Within SevenNet-l3i5 (machine-learned potential), AgCuIn$_3$ [P3m1] is found to have a softest optical mode frequency at q = 0 (negative if unstable) of 44.81 cm-1.
Within HSE06@PBE, GaAl2PAs2 [Cm] is found to have a calculated minimum direct band gap of 2.266 eV.
Experiment gives unstrained InP (cubic, F-43m) a = 5.869 Å. Experiment gives unstrained InP (zincblende, F-43m) a density of 4.8 g/cm³. zinc-blende indium phosphide ([111] axis strained uniaxially by -2.4%) was studied in DFT-PBEsol, where its unit cell dimension a equals 5.858 Å, its mass per unit volume equals 4.821 g/cm^3, its mean distance to the closest neighbouring atom equals 2.522 Å, its shortest bond length from In to its first coordination sphere equals 2.522 Å, its maximum first-shell bond length around indium equals 2.542 Å and its average transverse strain equals 0.583 %.
Within PET-MAD-S 1.6 (machine-learned potential), SnZnSe$_2$ [P-4m2] is found to have an enthalpy of formation of -0.40 eV/atom.
Within DFT-PBEsol, BaSr3O4 [Pm-3m] (remark: doubtful) is found to have a maximum phonon frequency at Γ (simulation cell) of 291.4 cm-1 and a mixing energy relative to SrO and BaO in the Fm-3m structure of 35.31 meV per atom.
HfNb$_3$N$_4$ [P-6m2] was studied in DFT-r2SCAN, where its bulk modulus B$_0$ equals 316 GPa.
When unstrained CdTe (cubic, F-43m) is measured, the band gap is 1.45 eV. Within DFT-PBEsol, zinc-blende cadmium telluride [F-43m] (ε$_{biax}$ = +1% in the (001) plane) is found to have a calculated minimum direct band gap of 0.575 eV.
When TiN (Fm-3m) is measured, the volume is 9.51 Å³/atom (diffraction). Within DFT-r2SCAN, rock-salt titanium nitride is found to have an average volume per atom of 9.5 A^3/atom.
cubic Laves phase Rh$_2$La was studied in DFT-PBEsol, where its electron-phonon coupling strength λ equals 0.305 and its conduction-electron mean free path at 300 K equals 6.748 nm.
rock-salt LaS [Fm-3m] (-0.8% biaxial strain in the (001) plane) was studied in DFT-PBE, where its in-plane ρ$_0$ × λ (⊥ c) equals 11.03 10⁻¹⁶ Ω m², its product of resistivity and electron mean free path along the c direction equals 11.38 10⁻¹⁶ Ω m², its strain-induced change in total energy equals 2.364 meV per atom and its average in-plane normal stress (+ tensile, − compressive) equals -1.803 GPa.
Within PET-OMat-S+D3(BJ) (machine-learned potential), ScInN$_2$ [R-3m] is found to have a bulk modulus B$_0$ of 188 GPa.
Within DFT-r2SCAN, CsCl-type CaPd [Pm-3m] is found to have a D(E) averaged from about 0.2 eV below to about 0.2 eV above E$_F$ of 0.349 states/eV per atom, a Fermi velocity averaged over the Fermi surface of 7.127 10⁵ m/s, an isotropic shear modulus μ (Hill approximation) of 21.60 GPa, a modulus of elasticity (Hill average) of 57.93 GPa, a single-crystal elastic constant C11 of 81.51 GPa and a single-crystal elastic constant C12 of 50.29 GPa.
Within DFT (LDA), lead(II) sulfide [P4$_2$/mmc] is found to have a D(E) averaged from about 0.2 eV below to about 0.2 eV above E$_F$ of 0.645 states/eV per atom and a Fermi velocity averaged over the Fermi surface of 3.360 10⁵ m/s.
As measured, unstrained GaP (F-43m) has a shear modulus of 56.5 GPa and a Young's modulus of 140 GPa. As measured, unstrained GaP (zincblende, F-43m) has a hole mass of 0.5 m_e (300 K). zinc-blende gallium phosphide (ε$_{biax}$ = -1.6% in the (001) plane) was studied in DFT-PBEsol, where its m$_h$* (harmonic average over directions) equals 0.211 m0, its isotropic shear modulus μ (Hill approximation) equals 53.50 GPa, its modulus of elasticity (Hill average) equals 134.5 GPa, its strain-induced change in total energy equals 4.955 meV per atom and its average in-plane normal stress (+ tensile, − compressive) equals -2.415 GPa.
NbRu$_2$ [I4/mmm] was studied in DFT-PBE, where its calculated E$_{gap}$ equals 0.00 eV.
Within DFT-PBE, palladium silicide [Fm-3m] (remark: without LO-TO splitting) is found to have a highest Γ-point phonon frequency of 310 cm-1.